Computed values

Calculations on chalcopyrite copper iron sulfide with HSE06+D3 (remark: D3 may have made this false) yield a Debye temperature θ_D of 307 K. In experiments on it, the Debye temperature is 319 K (tetragonal chalcopyrite, ceramic, 300 K, from elastic constants, derived from ultrasonic sound velocities).